First-principles data

Compound; Space group; System; Functional; Remark; Result; experimental value
cubic O6SrTa2; No. 200; (111)-oriented surface; r2SCAN+rVV10; -; "semilocal EA 3.56 eV; depth of the valence band maximum below the vacuum level in semilocal DFT 6.18 eV"; -
CaAg16Mg7Ge8O32; I-4; -; DFT (r2SCAN); -; ΔHf -1.49 eV atom⁻¹; -
anti-B-sesquioxide-type Mg3N2; C2/m; -; DFT (r2SCAN); -; ΔHf -0.83 eV atom⁻¹; Mg3N2 (Ia-3): formation enthalpy -115.2 kcal/mol, or -0.9991 eV/atom (298 K)
rhombohedral Cu3InO6; No. 148; -; DFT (r2SCAN); -; incompressibility 169 GPa; -
monoclinic Al2CaO4; No. 11; -; a hybrid's calculation of manganese's light (HSE06 ΔSCF on r2SCAN+U's structure, scaled to measurement); -; emission energy Eem of Mn²⁺ 1.826 eV; -
tetragonal GaHo5Tl2; No. 140; -; DFT (r2SCAN); -; volume 26.6 Å^3/atom; -
triclinic Cd8OS7Se8Zn8; No. 1; non-spin-polarized; DFT (r2SCAN); -; ΔHf -0.79 eV atom⁻¹; -
trigonal P2Pt3S8; No. 164; -; DFT (r2SCAN); -; net magnetization 0.00 μB per atom; -
CdZn7In8P8S8; P1; -; hybrid DFT (HSE06); -; "calculated band gap including spin-orbit coupling 1.63 eV; mass density 4.42 g cm⁻³; signed distance to the hull of all other phases (positive above) 57 meV atom⁻¹"; -
ε-FeSi; -; compare: elements; RPBE; -; "volume calculated with the RPBE functional 11.20 Å^3/atom; RPBE enthalpy of formation ΔHf at 0 K -0.443 eV atom⁻¹; largest atomic magnetic moment calculated with the RPBE functional 0.00 Bohr magnetons"; formation enthalpy -80.4 kJ/mol (298 K)
orthorhombic BaCoNd2O5; No. 71; element: Co; PBEsol+U+V (U and V by linear response); 4f moments left out; maximum atomic moment m_max within PBEsol+U+V 2.48 Bohr magnetons; -
orthorhombic GeNV3; No. 63; -; DFT (r2SCAN); -; "modulus of rigidity (G) 84 GPa; Young's modulus (Y) 223 GPa"; -